Calculated properties

compound  symmetry  case  method  remark  result  expt.
triclinic MoAsP  P1  -  r2SCAN meta-GGA  -  mean density of states in a window of roughly ±0.4 eV centred on EF 0.193 states/eV per atom; excess enthalpy over a mechanical mixture of Cmc21 MoP₂ and Cmc21 MoAs₂ 23.71 meV atom⁻¹  -
W2S3Te  -  Se substituting for S (site 2 of 3) in a sheet, 16.7% Se  r2SCAN meta-GGA  doubtful  ionisation energy 5.97 eV  -
rhombohedral Sc₄Sb₃AsO₁₂  R3m  -  GGA-PBEsol  -  mean clamped-ion dielectric constant 4.644; directionally averaged long-wavelength refractive index 2.155; double refraction (ne − no) -0.129  -
tetragonal CeNi₉Si₂  I4₁/amd  Pt dopant on a Ni site (PtNi) (12-fold site), 1 in 18  GGA-PBEsol  -  mean density of states in a window of roughly ±0.4 eV centred on EF 1.226 states/eV per atom  -
tetragonal Zn₂In₃  P4/mbm  -  vdW-DF3-opt2  -  calculated bandgap 0.00 eV  -
kotulskite (PdTe)  P63/mmc  (11-20) surface, 12.5 Å film  HSE06 hybrid DFT  -  mean density of states in a window of roughly ±0.2 eV centred on EF 0.347 states/eV per atom  -
monoclinic Ag₂GaAl₆  C2/m  neutral interstitial Ne atom (Neᵢ), 27-atom cell  HSE06 hybrid DFT  -  mean density of states in a window of roughly ±0.4 eV centred on EF 0.285 states/eV per atom  -
hexagonal BaSr₄InAl₅  P-6m2  Sn dopant on an Al site (SnAl) (3-fold site), 1 in 20  PET-OMAD-S (machine-learned potential)  -  substitution energy E_sub -0.93 eV  -
monoclinic Co₂Ni₅Pd  Pm  -  MACE-MPA-0 (machine-learned potential)  -  vt (polycrystal) 3.231 km s⁻¹; elastic Debye temperature θD 474.5 K  -
tetragonal Sc₄Ga₂O (100)  I4/mmm  4.2 Å film  r2SCAN+D3(BJ)-ATM  -  specific surface energy 1.48 J/m²  -
monoclinic Na₂MnSnO₄  P2/m  neutral missing O atom (VO) (next to 1 Mn, 3 Na and 2 Sn), 32-atom cell  N12  -  mean density of states in a window of roughly ±0.4 eV centred on EF 0.192 states/eV per atom; spin polarisation in the vicinity of the Fermi level 65.42 %; total spin moment ms of the cell 18.02 μ_B; largest local magnetic moment (spin contribution) 4.285 μ_B  -
orthorhombic Rb₂PdCl₃I (110)  Amm2  10.3 Å film  WC  -  ionisation energy 5.08 eV  -
tetragonal Ta₂MoMn  P4/mmm  vanadium dopant on a Ta site, 1 in 16  r2SCAN meta-GGA  -  mean density of states in a window of roughly ±0.4 eV centred on EF 0.599 states/eV per atom  -
monoclinic Fe₃Co₃PdNi₉  Pm  Pt dopant on a Co site (PtCo) (next to 1 Co, 2 Fe, 7 Ni and 2 Pd), 1 in 6  r2SCAN+rVV10  -  mean density of states in a window of roughly ±0.4 eV centred on EF 0.798 states/eV per atom; spin polarisation in the vicinity of the Fermi level -66.30 %; total spin moment ms of the cell 41.01 μ_B; largest local magnetic moment (spin contribution) 3.145 μ_B  -
PdCr2Te4  I41/amd  Ni substituting for Cr, 1 in 8  MACE-MPA-0 (machine-learned potential)  -  substitution energy E_sub 0.26 eV  -
MoFe4  I4/m  -  GGA-PBEsol  -  E_form 0.03 eV/atom  -
rhombohedral Pb₂Cd₂SnSe₅ (11-20)  R-3m  8.4 Å film  DFT-LDA  -  ionisation energy 4.77 eV  -
trigonal RbAg₃Te₂  P-3m1  neutral missing Ag atom (VAg), 36-atom cell, from the pure elements  SevenNet-0 (machine-learned potential)  -  energy of formation 0.68 eV  -
hexagonal ScZnIn (11-20)  P6₃mc  6.7 Å film  HSE06 hybrid DFT  doubtful: it includes the strain energy of another functional's geometry  specific surface energy 1.32 J/m²  -
tetragonal Rh₉Co₂Zn  P4/mmm  neutral interstitial O atom (Oᵢ), 48-atom cell  HISS  -  largest local magnetic moment (spin contribution) 2.543 μ_B  -
monoclinic bismuth telluride (Bi₂Te₃)  Cm  -  SCAN+rVV10  -  average volume per atom 34.9 Å3/atom  Bi2Te3 (R-3m): volume = 33.87 Å³/atom (diffraction)
HfTa5Mo6  Immm  (001) surface, 13.6 Å film  GGA-PBEsol  -  mean density of states in a window of roughly ±0.2 eV centred on EF 0.909 states/eV per atom  -
orthorhombic Cs₄TeSeO₈  Cmmm  -  GGA-PBEsol  -  effective mass of electrons 0.63 mₑ  -
cubic titanium nitride (TiN)  Pm-3m  -  r2SCAN+rVV10  -  calculated bandgap 0.00 eV  TiN (phase not stated): band gap = 0 eV (metallic, no gap)
tetragonal SrRuNiSi₂  I-4m2  -  HISS+SOC  -  calculated bandgap 0.00 eV  -
BaAuNiSn2  -  (100) film, about 9 Å thick (on the ordered crystal's own axes), with Ge for the outermost Sn  GGA-PBEsol  -  mean NN distance 2.698 angstrom; z_max − z_min of the atomic positions 7.149 angstrom; distance from a substituted site to the nearest host atom in the film 2.368 angstrom  -
hexagonal Pd₃Ni₃GeSi₂  P-62m  -  HSE06 hybrid DFT  doubtful: it includes the strain energy of another functional's geometry  E_form -0.65 eV/atom  -
rhombohedral FrCrSe₂ (11-20)  R-3m  5.8 Å film  optB86b-vdW+U  -  net spin moment 0.75 μB per atom  -
cubic TaIrCu₄  F-43m  Li dopant on a Cu site (LiCu), 1 in 16  GGA-PBEsol  -  mean density of states in a window of roughly ±0.4 eV centred on EF 0.341 states/eV per atom  -
tetragonal La₂YSb₂ (100)  P4/mbm  12.5 Å film  GGA-PBEsol  -  mean NN distance 3.142 angstrom; z_max − z_min of the slab's atomic positions 10.77 angstrom; smallest interatomic separation 3.043 angstrom  -
tetragonal La₉AlSn₂  P4/mmm  Sb dopant on a Sn site (SbSn), 1 in 4  HSE06 hybrid DFT  -  mean density of states in a window of roughly ±0.4 eV centred on EF 0.998 states/eV per atom  -
rhombohedral LaScBi₂O₆  R3  N dopant on an O site (NO) (site 2 of 2), 1 in 24  HSE06 hybrid DFT  -  calculated largest energy gap near the Fermi level 2.145 eV; calculated occupied-unoccupied gap 2.145 eV; total spin moment ms of the cell 1 μ_B; largest local magnetic moment (spin contribution) 0.653 μ_B  -